Simulation summary

1. zinc blende GaAs [F-43m, cubic], +0.75% [110]/[001] shear strain: DFT (PBEsol) (remark: without LO-TO splitting) highest-frequency Γ mode without LO–TO splitting 265 cm^-1 [measured: unstrained GaAs (F-43m): highest zone-centre phonon = 267.5 cm⁻¹ (zone-centre TO phonon)]
2. SnNi3 [I4/mmm, tetragonal], biaxial ε∥ = -2%, (110) plane: r2SCAN meta-GGA cell volume per atom 12.4 Å^3/atom [measured: unstrained SnNi3 (Fm-3m): volume = 13.37 Å³/atom (diffraction)]